Calculated properties

rVV10 gives TiPt2Se5Te (Cm) (pressurized to 3 GPa) a volume of 22.5 Å³/atom.

PET-OMat-S (machine-learned potential) predicts that K2ThCl4IBr (Cm) has a volume of 38.8 Å³/atom.

PBEsol gives BaSnO3 (barium tin oxide) (Imma) a volume of 14.0 Å³/atom. In experiments on BaSnO3 (Pm-3m), the volume is 13.87 Å³/atom (diffraction).

PET-OMat-S (machine-learned potential) gives Ir5Al3 intermetallic (Cmmm) a volume of 14.2 Å³/atom.